Simulation summary

rev-vdW-DF2 run on Os₂RbO₆ beta-pyrochlore finished: E_f = -1.3 eV/atom
B3LYP run on cubic Rh (elemental rhodium) (space group Fm-3m, cubic) finished: isotropic modulus of rigidity = 139 GPa, Young's modulus of a randomly oriented polycrystal = 352 GPa, Poisson's ratio of a randomly oriented polycrystal = 0.264, c11 = 401 GPa, c12 = 173 GPa, c13 = 173 GPa [measured: shear modulus = 149 GPa, Young's modulus = 372 GPa (fcc), Poisson's ratio = 0.26 (fcc), C11 = 412.6 GPa (single crystal, 300 K), C12 = 194 GPa (single crystal)]